Computed values

Calculations on VIr2Rh (P4/mmm) with r²SCAN+SOC yield a heat of formation of -0.5 eV per atom.
Calculations on ordered Mg$_{0.5}$Zn$_{0.5}$Au (P4/mmm, tetragonal) with r²SCAN+SOC yield a heat of formation of -0.4 eV per atom.
Calculations on zinc hafnium fluoride (ZnHfF$_{6}$) (R-3, rhombohedral) (on the lattice of ZnTiF6) with DD-r²SCANH+SOC yield a calculated electronic band gap of 12.2 eV.
With SevenNet-l3i5 (machine-learned potential), we obtain for copper vanadium sulfide (Cu$_{3}$VS$_{4}$) (P-43m, cubic) a volume of 18 Å^3/atom. Experiment gives Cu3VS4 (P-43m) a volume of 19.59 Å³/atom (diffraction).
With MS2, we obtain for IrInS (Pmn21) a calculated E$_{g}$ (direct) of 0.857 eV.
With GGA-PBEsol, we obtain for ZnCu$_{4}$S$_{4}$Te (I-4, tetragonal) a compression modulus of 86 GPa.
Calculations on CoNiRu4 (P4/mmm) with BLYP yield a calculated electronic band gap of 0.0 eV.
Calculations on Cd$_{2}$Mg$_{4}$SOTe$_{4}$ (C2, monoclinic) with DFT-LDA (remark: doubtful: it includes the strain energy of another functional's geometry) yield a heat of formation of -0.9 eV per atom.